{"formula": "In8Te2Se3S3", "sg": "P3m1, No. 156", "case": "Pb(In) (site 6 of 8), 4.17% Pb doping", "xc": "PBE+D3(BJ)", "theoretical largest gap near E_F [eV]": 0.278, "theoretical HOMO-LUMO energy gap ΔE_HL [eV]": 0.000}
{"formula": "CoTiO3 (cobalt(II) titanate)", "sg": "R-3, No. 148", "xc": "PBE0", "max. atomic spin moment m_s [Bohr magnetons]": 2.600, "measured": "ordered moment = 3.08 μB (for Co, at 1.5 K, by neutron diffraction, on a powder)"}
{"formula": "MoW5N6", "sg": "Pmm2, No. 25", "case": "neutral V(N) (site 3 of 4), 24 atoms per supercell, pure elements as reference", "xc": "DFT (PBE)", "E_form [eV]": -0.03}
{"formula": "Ga3InC3", "sg": "P-6m2, No. 187", "case": "(11-20) surface, 5.2 Å thick layer", "xc": "DFT (PBEsol)", "DOS within ~0.2 eV of E_F [states/eV per atom]": 0.431}
{"formula": "hübnerite (manganese(II) tungstate)", "case": "(001) surface, 10.0 Å thick layer", "xc": "SCAN", "max. atomic spin moment m_s [Bohr magnetons]": 4.462}
{"formula": "ordered Cs0.25Rb0.75Cl", "sg": "Im-3m, No. 229", "xc": "DFT (PBEsol)", "static dielectric constant ε_0": 8.6}
{"formula": "PbMgSeTe", "sg": "R3m, No. 160", "case": "(11-20) surface, 4.3 Å thick layer", "xc": "DFT (LDA)", "IP [eV]": 5.39}
{"formula": "tetragonal WSi2", "sg": "I4/mmm", "case": "(001) surface, 15.7 Å film", "xc": "PW91", "DOS within ~0.2 eV of E_F [states/eV per atom]": 0.378}